First-principles data

LaCoGe (P4/nmm, No. 129) was studied in DFT (r2SCAN), where its volume per atom equals 21.0 Å^3/atom. In experiments on it, the volume is 20.60 Å³/atom (diffraction).

NdRhSi3 (I4mm, No. 107) was studied in DFT (r2SCAN), where its formation energy equals -0.83 eV per atom.